Simulation summary

Within PBE, the (10-10) surface of ZrTa2C3 (P-3m1) (5.5 Å film) is found to have an E_vac − EF of 4.49 eV. Experimentally, Au (Fm-3m) has a work function of 5.28 eV (contact potential difference). Within PBE, the (10-10) hcp Au surface (#194) (film thickness 15.1 Å) is found to have an E_vac − EF of 5.20 eV. the (010) NiPtGe2 surface (#26) (film thickness 6.0 Å) was studied in PBEsol, where its E_vac − EF equals 4.78 eV. Within PBE, the (110) surface of Fe3CoB2 (Fmm2) (7.2 Å film) is found to have an E_vac − EF of 4.33 eV. Within r2SCAN, a 2D form of FeS is found to have an E_vac − EF of 4.94 eV. In the lab, Bi (R-3m) shows a work function of 4.4 eV (average over several experimental determinations). Within LDA, the (11-20) rhombohedral Bi surface (film thickness 11.5 Å) is found to have an E_vac − EF of 4.52 eV. A (0001) film of Sb (about 15 Å thick, with Bi for the outermost Sb) was studied in PBE, where its E_vac − EF equals 3.76 eV. Within r2SCAN, a 2D form of ScSbSe2Te (#160) (layer count 2) (remark: doubtful) is found to have an E_vac − EF of 5.88 eV. Within PBE, the (10-10) anti-CdI2-type Ta2C surface (film thickness 13.5 Å) is found to have an E_vac − EF of 3.68 eV. Within PBE, the (100) GaIn5Pt3 surface (#119) (film thickness 9.1 Å) is found to have an E_vac − EF of 4.29 eV. the (001) TiCr2S4 surface (#12) (film thickness 5.3 Å) was studied in PBEsol, where its E_vac − EF equals 4.87 eV. Within PBE, the (11-20) Nb2C surface (#164) (film thickness 7.8 Å) is found to have an E_vac − EF of 3.37 eV. A 2D form of HfTe2 (#164) (layer count 2) was studied in vdW-DF-cx, where its E_vac − EF equals 4.88 eV. Within PBE, the (110) In4Au surface (#68) (film thickness 8.6 Å) is found to have an E_vac − EF of 3.90 eV. Within PBE, the (010) CuCoSi2 surface (#31) (film thickness 10.4 Å) is found to have an E_vac − EF of 4.69 eV. Within r2SCAN, the (010) MoW surface (#65) (film thickness 4.5 Å) is found to have an E_vac − EF of 4.57 eV. Measurements on C (graphene, P63/mmc) find a work function of 4.39 eV (monolayer, threshold X-PEEM). A 2D form of graphite (C) (#194) (1L) was studied in HSE06 (remark: doubtful), where its E_vac − EF equals 4.30 eV. the (110) InCr2 surface (#139) (film thickness 6.4 Å) was studied in LDA, where its E_vac − EF equals 4.84 eV. the (010) Al6NbTa surface (#12) (film thickness 7.7 Å) was studied in PBE, where its E_vac − EF equals 4.34 eV. A 2D form of CuHFCl (#160) (layer count 2) was studied in PBE+D3(BJ) (remark: doubtful), where its E_vac − EF equals 9.24 eV. As measured, PbS (Fm-3m) has a work function of 4.8 eV. the (110) rocksalt PbS surface (film thickness 6.4 Å) was studied in PBE, where its E_vac − EF equals 4.27 eV. Within PBEsol, the (11-20) TaAlCSi surface (#160) (film thickness 7.6 Å) is found to have an E_vac − EF of 4.14 eV. Within PW91, a 2D form of NbCrSe2S2 is found to have an E_vac − EF of 5.33 eV. the (100) MoWSi4 surface (#65) (film thickness 4.5 Å) was studied in r2SCAN, where its E_vac − EF equals 4.23 eV. Within LDA, the (010) CuCoGeSi surface (#31) (film thickness 16.9 Å) is found to have an E_vac − EF of 4.98 eV. Within PBEsol, a film with its surfaces parallel to the (110) planes of WGeSi (approx. thickness 14 Å, Sn instead of the outermost Ge) is found to have an E_vac − EF of 4.51 eV. Within PBEsol, a film with its surfaces parallel to the (10-10) planes of Mo2Nb (~12 Å slab cut parallel to {211} of the cubic parent structure, with Ta occupying the outermost Mo sites) is found to have an E_vac − EF of 3.88 eV. Within PBE, the (11-20) Ta2AsP surface (#187) (film thickness 6.7 Å) is found to have an E_vac − EF of 4.43 eV. A sheet of 1T-TiSe2 (P-3m1) (3 layers) was studied in rev-vdW-DF2, where its E_vac − EF equals 5.56 eV. the (100) PdS2 surface (#61) (film thickness 8.3 Å) was studied in PBEsol, where its E_vac − EF equals 5.41 eV. Within LDA, the (110) TiHfN2 surface (#123) (film thickness 4.3 Å) is found to have an E_vac − EF of 3.02 eV. A (001) film of TiCu2 (about 9 Å thick (on the ordered crystal's own axes), with Ru for the outermost Cu) was studied in r2SCAN, where its E_vac − EF equals 4.54 eV.